rhombohedral Hg4ZnS5 (R3m), -0.8% (10-10) biaxial strain | Stillinger-Weber (force field) | cell volume per atom: 23.8 Å3/atom
Ag3Sn (Fm-3m) | PET-MAD-S 1.6 (machine-learned potential) | cell volume per atom: 19.0 Å3/atom; vs experiment: Ag3Sn (Pmmn): volume 18.49 Å³/atom (diffraction)
CdZnSn4O10 (Amm2) | r2SCAN | cell volume per atom: 13.7 Å3/atom
cubic Be4SeS3 (P-43m) | r²SCAN+rVV10 | cell volume per atom: 15.0 Å3/atom
fluorite-type silica | r2SCAN | cell volume per atom: 7.7 Å3/atom; vs experiment: SiO2 (P3221): volume 12.55 Å³/atom (diffraction)
hexagonal Al2CO (aluminum monoxycarbide) (P-6m2) | SevenNet-0 (machine-learned potential) | cell volume per atom: 10.7 Å3/atom
LaB2O4Cl (P-1), at 4 GPa | PBEsol | cell volume per atom: 12.6 Å3/atom; vs experiment: LaB2O4Cl (P-1) at ambient pressure: volume 13.53 Å³/atom (diffraction)
monoclinic TiMo7 (C2/m), -3% [001] uniaxial strain | PET-OMAD-S (machine-learned potential) | cell volume per atom: 15.2 Å3/atom
corundum-type Mg4Ta2O9, -1.5% (11-20) biaxial strain | PBEsol | cell volume per atom: 10.6 Å3/atom; vs experiment: unstrained Mg4Ta2O9 (P-3c1): volume 10.82 Å³/atom (diffraction)
NbTaS4 (R3m), at 1.5 GPa | PBE+D3(BJ) | cell volume per atom: 18.1 Å3/atom
tetragonal CuInO2 (copper indium oxide) (P4mm) | PBE+D3(BJ) | cell volume per atom: 12.1 Å3/atom; vs experiment: CuInO2 (R-3m): volume 13.60 Å³/atom (diffraction)
CrNbO4 (I-4m2) | PBEsol | cell volume per atom: 11.8 Å3/atom
tetragonal Hf2ZrTiO8 (P-42m) | PBE | cell volume per atom: 11.0 Å3/atom
Fe2Pt3Ni3 (P4mm), +0.75% biaxial strain in the (001) plane | PBEsol | cell volume per atom: 12.6 Å3/atom
monoclinic Fe4PtNi3 (C2/m) | EAM (force field) | cell volume per atom: 11.4 Å3/atom
CoAgCu (Imm2), at 3 GPa | PBEsol | cell volume per atom: 12.7 Å3/atom